Sc4P3Se (space group Cmmm)
functional: r²SCAN
optical dielectric constant (real part, 633 nm): 8.5
ε″(633 nm): 8.4

BaDyFe<sub>4</sub>O<sub>7</sub> (space group P1)
functional: r2SCAN+U
C11: 127 GPa
C12: 78.7 GPa
C13: 103 GPa
C22: 168 GPa
C23: 100 GPa
C33: 174 GPa

Ba2Hg3Pd7O14 (space group C2/m)
functional: r²SCAN
mean atomic volume: 14.0 Å3/atom
experiment: volume 13.79 Å³/atom (diffraction)

NpPuO<sub>5</sub> (space group C2/c)
functional: r2SCAN shifted to the HSE06 gap
calculated E<sub>onset</sub> − E<sub>g</sub>: 0.11 eV
E<sub>onset</sub> (direct absorption, α = 10/μm): 2.73 eV
linear absorption coefficient (direct transitions, 589 nm): 0.00 per μm
ideal PCE at 0.5 μm absorber thickness (direct transitions only): 12.8 %

Sn<sub>3</sub>Bi<sub>2</sub>Sb<sub>6</sub> (space group R-3m)
functional: r2SCAN+rVV10
bulk elastic modulus: 40 GPa

Mg<sub>4</sub>Pt<sub>2</sub>AgAu (space group R-3m)
functional: r²SCAN
remark: metallic, and in good metals electrons carry most of the heat
B/G ratio: 3.10
longitudinal wave velocity: 3.90 km s⁻¹
transverse wave speed c<sub>T</sub>: 1.85 km s⁻¹
mean sound speed: 2.08 km s⁻¹
T<sub>Debye</sub>: 244 K
minimum lattice thermal conductivity: 0.65 W/m-K

ZnGa5Bi (space group P4/mmm)
functional: r²SCAN
400–700 nm absorption cross section per volume of a sphere in water in the small-particle limit: 4.5 μm²/μm³
700–1350 nm absorption cross section per volume of a sphere in water in the small-particle limit: 1.1 μm²/μm³

LiCuTe (space group P4/nmm)
functional: HSE
calculated bandgap: 2.05 eV

K<sub>3</sub>NdY<sub>2</sub>Se<sub>6</sub> (space group C2/m)
functional: r2SCAN+rVV10
Y–Se nearest-neighbor distance: 2.89 Å
Nd–Se nearest-neighbor distance: 2.96 Å
K–Se nearest-neighbor distance: 3.24 Å

SrYNiSe<sub>3</sub> (space group C2/m)
functional: r²SCAN
mean atomic volume: 24.3 Å3/atom

ScIrAl<sub>5</sub> (space group P4/mmm)
functional: r²SCAN
average interband contribution to Im(ε) in the 800–2500 nm range: 23

SrRh<sub>6</sub>Sb<sub>4</sub> (space group P-6m2)
functional: r²SCAN
ρλ along the worst axis: 21.6 ×10⁻¹⁶ Ω m²

NaZnCrO<sub>4</sub> (space group I-4)
functional: r2SCAN+U shifted to the HSE06 gap
refractive index at 589 nm (E ⊥ c): 1.91
refractive index for 589 nm light polarised parallel to the c-axis: 1.86

Nb<sub>2</sub>MoO<sub>6</sub> (space group C2/m)
functional: r2SCAN+U
average Bader volume of Nb: 9.8 Å^3
average Bader volume of Mo: 12.2 Å^3
average Bader volume of O: 11.0 Å^3

ScCrTaO<sub>6</sub> (space group P4<sub>2</sub>nm)
functional: HSE
maximum absolute site-projected moment within Cr spheres: 1.74 Bohr magnetons

Ag3Au8Zn2 (space group Cmmm)
functional: r²SCAN
imaginary part of the interband dielectric function at 0.5 eV: 97
imaginary part of the interband dielectric function at 0.75 eV: 54
imaginary part of the interband dielectric function at 1 eV: 34
imaginary part of the interband dielectric function at 1.25 eV: 28
imaginary part of the interband dielectric function at 1.5 eV: 20
imaginary part of the interband dielectric function at 2 eV: 9.6

MnInIBr<sub>2</sub> (space group P2<sub>1</sub>/m)
functional: r2SCAN+U+rVV10
electron occupation of the 3d subshell per manganese atom: 5.2
band center ε_3d − E<sub>VBM</sub> of occupied Mn states: -4.28 eV
electron occupation of the 5s subshell per indium atom: 1.8
band center ε_5s − E<sub>VBM</sub> of occupied In states: -3.21 eV
electron occupation of the 5p subshell per indium atom: 1.1
electron occupation of the 5p subshell per iodine atom: 5.4

CsCr3Se3 (space group P63/m)
functional: HSE
calculated bandgap: 1.68 eV

β-LiAlH<sub>4</sub>
functional: r2SCAN+rVV10
bulk elastic modulus: 26 GPa

ZrNb<sub>4</sub>Mn<sub>5</sub> (space group P4/mmm)
functional: r²SCAN
partial DOS of Zr 4d states at E<sub>F</sub> per eV and Zr atom: 0.70
partial DOS of Nb 4d states at E<sub>F</sub> per eV and Nb atom: 0.39
partial DOS of Mn 3d states at E<sub>F</sub> per eV and Mn atom: 0.42

HgInTeI (space group P3m1)
functional: r2SCAN+rVV10
average electron effective mass: 0.16 m₀

C<sub>16</sub>H<sub>16</sub>CaO<sub>5</sub>S (space group Cmc2<sub>1</sub>)
functional: r2SCAN+rVV10 shifted to the HSE06 gap
refractive index extrapolated to infinite wavelength: 1.70
ε<sub>inf</sub>: 2.90
refractive index at a wavelength of 589 nm: 1.74
long-wavelength refractive-index anisotropy: 0.063
birefringence Δn at 589 nm: 0.067
ν<sub>d</sub>: 29

SrPdTe (space group I4<sub>1</sub>md)
functional: r2SCAN+rVV10 shifted to the HSE06 gap
refractive index at 589 nm (E ⊥ c): 3.80
refractive index for 589 nm light polarised parallel to the c-axis: 4.56

La<sub>2</sub>Zn<sub>5</sub>Si<sub>3</sub> (space group P-4m2)
functional: r²SCAN
mean atomic volume: 18.8 Å3/atom

Np<sub>2</sub>Pd<sub>2</sub>In (space group P4/mbm)
functional: r²SCAN
maximum integrated spin magnetization within an atomic sphere: 3.67 Bohr magnetons
stabilization energy of the best altermagnetic state over the best competing magnetic state: -175 meV per magnetic atom

KMnSnCl<sub>5</sub> (space group C2/c)
functional: r2SCAN + SOC
MCA constant: 0.011 MJ/m³
magnetic anisotropy energy (MAE): 0.016 meV per magnetic atom

C<sub>6</sub>O<sub>3</sub>N<sub>6</sub> (space group P2<sub>1</sub>)
functional: r2SCAN+rVV10
average Bader charge of C: 0.97 e
average Bader charge of O: -0.48 e
average Bader charge of N: -0.73 e

Zr3Ni8Zn (space group R3m)
functional: r²SCAN
optical dielectric constant (real part, 633 nm): -6.6
ε″(633 nm): 24

InGa<sub>2</sub> (space group Cmmm)
functional: r²SCAN
optical dielectric constant (real part, 633 nm): -51
ε″(633 nm): 21

La2InN (space group Cmcm)
functional: r²SCAN
bulk elastic modulus: 70 GPa

RbCaHgCl<sub>5</sub> (space group C2/c)
functional: r2SCAN+rVV10
Hg–Cl nearest-neighbor distance: 2.50 Å
Ca–Cl nearest-neighbor distance: 2.63 Å
Rb–Cl nearest-neighbor distance: 3.22 Å

ScRu5Ga4 (space group P4/mmm)
functional: r²SCAN
average interband contribution to Im(ε) in the 800–2500 nm range: 20